Calculations on Cs3Ca2Br7 (cesium calcium bromide) in #139 with r2SCAN+rVV10 yield a magnetic moment of 0.00 μB/atom.
As measured, SnSb (Fm-3m) has a volume of 28.79 Å³/atom (diffraction). With r2SCAN, we obtain for NaCl-type SnSb a volume of 28.9 Å³/atom.
Calculations on Ba2OI2 in #84 with r2SCAN yield a highest vibration at Γ, without the longitudinal shift of 392 cm⁻¹, a strongest Raman line between 120 and 400 cm⁻¹ of 246 cm⁻¹, a scattering efficiency of the strongest Raman line between 120 and 400 cm⁻¹ of 242.6 10⁻⁹ per cm and steradian, a scattering efficiency of all the Raman lines between 120 and 400 cm⁻¹, longitudinal ones aside of 315.2 10⁻⁹ per cm and steradian and a share of the strongest Raman line between 120 and 400 cm⁻¹ in the spectrum's area of 57 %.
With r2SCAN+D4, we obtain for SbAsO2F2 in #2 a strongest Raman line above 50 cm⁻¹ of 531 cm⁻¹, a scattering efficiency of the strongest Raman line above 50 cm⁻¹ of 208.4 10⁻⁹ per cm and steradian, a scattering efficiency of all the Raman lines above 50 cm⁻¹, longitudinal ones aside of 864.0 10⁻⁹ per cm and steradian, a share of the strongest Raman line in the area of all above 50 cm⁻¹, longitudinal ones aside of 24 % and a highest vibration at Γ, without the longitudinal shift of 752 cm⁻¹.
As measured, LiF (Fm-3m) has a formation enthalpy of -616.9 kJ/mol, or -3.197 eV/atom (298 K, NIST-JANAF thermochemical tables). Calculations on wurtzite LiF with PBEsol yield a formation energy of -2.94 eV/atom.
With r2SCAN, we obtain for CaMgTa2O6 (calcium magnesium tantalum oxide) in #146 a volume of 11.8 Å³/atom.
Calculations on intermetallic Au2TlPb in #187 with PBEsol yield a formation energy of -0.02 eV/atom.
Calculations on intermetallic Au3In2 in #164 with r2SCAN+rVV10 yield a volume of 20.8 Å³/atom.
Calculations on YSeBr in #59 with r2SCAN+rVV10 yield a volume of 30.6 Å³/atom.
With the Wannier-Mott model (on r2SCAN's masses and permittivity), we obtain for AlLiPo2 in #115 a radius of the exciton by the Wannier-Mott model of 44.8 Å and a binding energy of the exciton by the Wannier-Mott model of 0.023 eV.
With PBEsol, we obtain for BaCu2As2 (barium copper arsenide) in #164 a density of 6.44 g/cm³ and a states at Fermi level of 0.77 per eV per atom.
Calculations on CuZn5 in Cmmm with the learned potential PET-MAD, at its own relaxed structure and not DFT's yield a volume in a learned potential, at its own relaxed structure of 13.53 Å³ per atom, a formation energy in a learned potential, at its own relaxed structures of -0.036 eV per atom and an energy above rivals in a learned potential, at its own relaxed structures of 39 meV per atom.